Task: estimate the r2SCAN+D3(BJ) result for Mo3SSe4Te (Cm) (-2.4% biaxial strain in the (100) plane).
Answer: cell parameter a 13.35 Å, unit-cell edge length b 3.240 Å, lattice parameter c 9.891 Å, theoretical density 6.907 g/cm3, average nearest-neighbor distance 2.494 Å and shortest bond length from Se to its first coordination sphere 2.509 Å

Q: What does LAK give for A15 V3Ir (Pm-3n) (+0.75% shear strain between [001] and [110])?
A: The near-Fermi-level density of states (DOS, window half-width ≈ 0.2 eV) is 0.442 states/eV per atom.

Q: What does CAM-B3LYP give for Ga3PAsSb (C222)?
A: The calculated direct gap E_g,dir is 3.272 eV.

Q: What does SevenNet-l3i5 (machine-learned potential) give for HfTiSn2S4Se4 (P1) (remark: doubtful: it includes the strain energy of another functional's geometry)?
A: The ΔE_mix vs. Cm TiSnS2Se2 and Cm HfSnS2Se2 is 3.128 meV atom⁻¹.

Q: What does PBEsol give for antifluorite Na2Se?
A: The orientation-averaged phonon thermal conductivity at 300 K is 4.545 W/(m K) and the mean κ_lat of the monoisotopic crystal at T = 300 K is 4.596 W/(m K).

Q: What does PET-OMAD-S+D3(BJ) (machine-learned potential) give for HfSeS (P3m1) (1 + 1 superlattice)?
A: The orientation-averaged phonon thermal conductivity at 300 K is 9.015 W/(m K), the κ_L (⊥ c, 300 K) is 11.92 W/(m K), the lattice thermal conductivity in the c direction at 300 K is 3.205 W/(m K) and the mean κ_lat of the monoisotopic crystal at T = 300 K is 9.130 W/(m K).

Q: What does PBEsol give for HfNb3C4 (Cmmm)?
A: The volume is 11.3 Å^3/atom.

Q: What does PBEsol give for MgLa2YN (P4/mmm)?
A: The volume is 24.1 Å^3/atom.

Q: What does AM05 give for VFe2Ni (P4/mmm) (at 2.5 GPa) (remark: doubtful)?
A: The total magnetic moment per atom is 0.61 μB per atom.

Q: What does HSEsol give for Pt3Au6ZnHg2 (Cmm2) (+2% biaxial strain in the (100) plane)?
A: The volume is 16.8 Å^3/atom.

Task: estimate the HSEsol result for CV2 (P-3m1).
Answer: calculated band gap 0.00 eV
As measured, VC0.5 (alloy, orthorhombic, Pbcn) has a band gap of 0 eV (a metal, no gap).

Task: estimate the PET-OMat-S+D3(BJ) (machine-learned potential) result for Cd3Mn2SeTe4 (I-4m2) (remark: not the ground state).
Answer: volume 31.6 Å^3/atom

Q: What does r²SCAN give for CsCdBi (P4/nmm) (+1.8% shear strain between [100] and [001])?
A: The near-Fermi-level density of states (DOS, window half-width ≈ 0.2 eV) is 0.097 states/eV per atom, the strain energy per atom is 0.175 meV atom⁻¹ and the shear stress is 0.083 GPa.

Q: What does HSE06+D3(BJ) give for HfSnS2Se2 (Cm) (-1.5% uniaxial strain along [001])?
A: The calculated direct gap E_g,dir is 1.076 eV, the strain energy per atom is 1.714 meV atom⁻¹ and the axial stress under uniaxial loading (tensile positive) is -1.593 GPa.

Q: What does r²SCAN give for ZrTaNb4N6 (P-6m2)?
A: The volume is 10.8 Å^3/atom.

Task: estimate the LDA result for MnAlF5 (Immm).
Answer: largest local spin magnetic moment μ_spin 4.884 Bohr magnetons
In experiments on MnAlF5 (phase not stated), the ordered moment is 4.05 μB (for Mn, 1.2 K).

Task: estimate the OFR2 result for CaCu2Sn2 (C2/m).
Answer: volume 20.7 Å^3/atom

Q: What does r²SCAN give for YCo2SiAs (I4mm) (on the lattice of YCo2SiP)?
A: The total magnetic moment per atom is 0.26 μB per atom.

Task: estimate the LDA result for YAl2Si2 (C2/m).
Answer: near-Fermi-level density of states (DOS, window half-width ≈ 0.2 eV) 0.579 states/eV per atom, ħω_p (directional average) 6.463 eV and direction-averaged ρλ 8.680 10⁻¹⁶ Ω m²

Task: estimate the HSE06 result for TiIr5 (Cmmm) (remark: without LO-TO splitting).
Answer: ω_max(Γ) 269 cm-1

Q: What does PBEsol+DMFT give for alpha-MoB2?
A: The maximum long-time d-shell magnetic moment in the paramagnetic phase is 0.157 Bohr magnetons, the instantaneous d-shell moment (maximum over sites) is 1.745 Bohr magnetons and the quasiparticle mass enhancement factor m*/m_b is 1.139.

Task: estimate the PET-MAD-S 1.6 (machine-learned potential) result for Na2CdZnF6 (Fm-3m).
Answer: volume 14.4 Å^3/atom

Q: What does PBEsol give for LaPd2Ga (R-3m)?
A: The near-Fermi-level density of states (DOS, window half-width ≈ 0.2 eV) is 0.520 states/eV per atom, the average electron speed at the Fermi level is 5.515 10⁵ m/s, the G_Hill is 31.65 GPa, the Hill Young's modulus E_H is 85.43 GPa, the single-crystal elastic constant C11 is 159.6 GPa and the single-crystal elastic constant C12 is 79.66 GPa.

Q: What does PBEsol give for FeSi (Pm-3m)?
A: The bulk elastic modulus is 261 GPa.
When it is measured, the bulk modulus is 225 GPa (powder, experimental equation of state to 67 GPa).